BaSn5Te6 (space group C2/m, #12); r²SCAN; lattice parameter a: 8.028 Å; lattice parameter b: 13.77 Å; unit cell dimension c: 7.952 Å; density: 5.990 g/cm³; avg. NN distance r_NN: 3.140 Å; β angle of the conventional unit cell: 109.3 °
TaMoCo5Al (space group Amm2, #38); r²SCAN; lattice parameter a: 4.133 Å; lattice parameter b: 5.289 Å; unit cell dimension c: 8.734 Å; density: 10.41 g/cm³; avg. NN distance r_NN: 2.455 Å; average distance between Ta and its 12 nearest neighbours: 2.585 Å
InGa6As7 (space group Cm, #8); r²SCAN; lattice parameter a: 7.014 Å; lattice parameter b: 4.048 Å; unit cell dimension c: 23.32 Å
D03 triiron silicide, beryllium on the silicon site (Be_Si), 1 in 8; r²SCAN; lattice parameter a: 5.613 Å; average distance from the dopant site to its 8 nearest neighbors: 2.397 Å; volume change per atom: -0.430 %
TaCo2In (space group Fm-3m, #225), tin on the indium site (Sn_In), 12.5% Sn; r²SCAN; lattice parameter a: 6.130 Å; average distance from the dopant site to its 8 nearest neighbors: 2.638 Å; volume change per atom: 0.115 %
Ba4In2O (space group P21/m, #11); r²SCAN; lattice parameter a: 8.506 Å; lattice parameter b: 7.552 Å; unit cell dimension c: 9.175 Å
zincblende mercury sulfide, oxygen on the sulfur site (O_S), 12.5% O; r²SCAN; lattice parameter a: 5.838 Å; average distance from the dopant site to its 4 nearest neighbors: 2.321 Å; volume change per atom: -4.526 %
Ga4As3Bi (space group Amm2, #38), germanium on the arsenic site (Ge_As) (site 1 of 2), 16.7% Ge; r²SCAN; lattice parameter a: 4.062 Å; lattice parameter b: 8.271 Å; unit cell dimension c: 11.84 Å; average distance from the dopant site to its 4 nearest neighbors: 2.432 Å; volume change per atom: -0.353 %
Ca2PtAu (space group P4/mmm, #123), copper on the gold site (Cu_Au), 1 in 8; r²SCAN; lattice parameter a: 3.540 Å; unit cell dimension c: 7.038 Å; average distance from the dopant site to its 8 nearest neighbors: 3.105 Å; volume change per atom: -0.343 %
AuAgF6 (space group P312), O substituting for F, 1 in 18; HSE06; lattice parameter a: 5.350 Å; unit cell dimension c: 5.138 Å; average distance from the dopant site to its nearest neighbor: 1.919 Å; volume change per atom: -2.719 %
high-pressure uranium trioxide, tantalum on the uranium site (Ta_U), 1 in 8; PBEsol; lattice parameter a: 5.129 Å; lattice parameter b: 5.471 Å; unit cell dimension c: 7.333 Å; average distance from the dopant site to its 2 nearest neighbors: 1.950 Å; volume change per atom: -2.586 %
Ca3Ga2O6 (space group I4/mmm, #139), nitrogen on the oxygen site (N_O) (2-fold site), 4.17% N; r²SCAN; lattice parameter a: 3.772 Å; unit cell dimension c: 19.05 Å; average distance from the dopant site to its nearest neighbor: 1.906 Å; volume change per atom: 0.813 %
ordered Sc2AsSe0.5S0.5 (space group P2/m, #10); r²SCAN; lattice parameter a: 6.627 Å; lattice parameter b: 3.827 Å; unit cell dimension c: 6.632 Å
HfPd5Al (space group P4/mmm, #123); r²SCAN; lattice parameter a: 4.009 Å; unit cell dimension c: 6.924 Å
BaIr (space group P63/mmc, #194); r²SCAN; lattice parameter a: 5.370 Å; unit cell dimension c: 4.845 Å
ordered Mg0.75Cd0.125Zn0.125S (space group P4/mmm, #123), bismuth on the sulfur site (Bi_S) (next to 6 Mg), 1 in 16; r²SCAN; lattice parameter a: 5.303 Å; unit cell dimension c: 10.58 Å; average distance from the dopant site to its 6 nearest neighbors: 2.809 Å; volume change per atom: 4.209 %
SiO2 (silica) (space group C2/m, #12), gallium on the silicon site (Ga_Si) (site 2 of 3), 1 in 12; r²SCAN; lattice parameter a: 10.45 Å; lattice parameter b: 15.21 Å; unit cell dimension c: 8.903 Å; average distance from the dopant site to its 4 nearest neighbors: 1.805 Å; volume change per atom: 0.477 %
Sc5ZrRu6 (space group Immm, #71); r²SCAN; lattice parameter a: 4.530 Å; lattice parameter b: 6.418 Å; unit cell dimension c: 13.57 Å; density: 7.767 g/cm³; avg. NN distance r_NN: 2.763 Å; separation of the closest pair of atoms: 2.755 Å
Ga6Al2N5P3 (space group Cm), As substituting for P (site 3 of 3), 1 in 6; r²SCAN; lattice parameter a: 12.81 Å; lattice parameter b: 3.418 Å; unit cell dimension c: 11.82 Å; average distance from the dopant site to its 4 nearest neighbors: 2.296 Å; volume change per atom: 0.868 %
LaNiAu2 (space group Cmcm); r²SCAN; lattice parameter a: 4.221 Å; lattice parameter b: 9.907 Å; unit cell dimension c: 7.542 Å; density: 12.46 g/cm³; avg. NN distance r_NN: 2.701 Å; separation of the closest pair of atoms: 2.658 Å
Mn2ZnGa (space group Fm-3m, #225), nickel on the manganese site (Ni_Mn), 1 in 16; PBEsol; lattice parameter a: 5.830 Å; average distance from the dopant site to its 8 nearest neighbors: 2.484 Å; volume change per atom: -0.460 %
Mn2FeSi (space group I4/mmm, #139), bismuth on the silicon site (Bi_Si), 1 in 8; PBEsol (remark: doubtful); lattice parameter a: 3.945 Å; unit cell dimension c: 11.37 Å; average distance from the dopant site to its 8 nearest neighbors: 2.570 Å; volume change per atom: 3.837 %
LaZnGa3 (space group I4mm, #107), germanium on the gallium site (Ge_Ga) (5-fold site), 1 in 15; r²SCAN; lattice parameter a: 4.369 Å; unit cell dimension c: 10.42 Å; average distance from the dopant site to its 5 nearest neighbors: 2.607 Å; volume change per atom: 0.190 %
Fr3TeSe (space group P3, #143); r²SCAN; lattice parameter a: 9.884 Å; unit cell dimension c: 6.073 Å
CaMgLaAg (space group P4mm, #99); r²SCAN; lattice parameter a: 3.834 Å; unit cell dimension c: 7.825 Å; density: 4.493 g/cm³; avg. NN distance r_NN: 3.291 Å; separation of the closest pair of atoms: 3.238 Å
BaCaSb (space group P4/nmm, #129); r²SCAN; lattice parameter a: 4.995 Å; unit cell dimension c: 8.959 Å; density: 4.444 g/cm³; avg. NN distance r_NN: 3.380 Å; separation of the closest pair of atoms: 3.248 Å
ordered SnS1.25Te0.75 (space group P3m1, #156); r2SCAN+D3(BJ); lattice parameter a: 3.820 Å; unit cell dimension c: 25.00 Å
MgFe6Ge6 (space group P6/mmm); r²SCAN; lattice parameter a: 5.049 Å; unit cell dimension c: 8.182 Å; vs expt.: a = 5.067, c = 8.047 Å
LaRh6Sn4 (space group P-6m2, #187), indium on the tin site (In_Sn) (6-fold site), 25% In; r²SCAN; lattice parameter a: 7.539 Å; unit cell dimension c: 4.108 Å; average distance from the dopant site to its 6 nearest neighbors: 2.703 Å; volume change per atom: 0.176 %
PtCoO2 delafossite, fluorine on the oxygen site (F_O), 1 in 14; r²SCAN; lattice parameter a: 2.834 Å; unit cell dimension c: 17.88 Å; average distance from the dopant site to its 4 nearest neighbors: 2.010 Å; volume change per atom: 1.332 %
orthorhombic calcium titanate (space group Pnma, #62), cerium on the calcium site (Ce_Ca), 1 in 8; PBEsol; lattice parameter a: 5.452 Å; lattice parameter b: 7.621 Å; unit cell dimension c: 5.350 Å; average distance from the dopant site to its 8 nearest neighbors: 2.470 Å; volume change per atom: 0.928 %
SrY2Sn9 (space group P4/mmm, #123), indium on the tin site (In_Sn) (site 1 of 4), 1 in 18; r²SCAN (remark: doubtful: the k-mesh, or the interpolation on it, may be too coarse); lattice parameter a: 4.750 Å; unit cell dimension c: 14.15 Å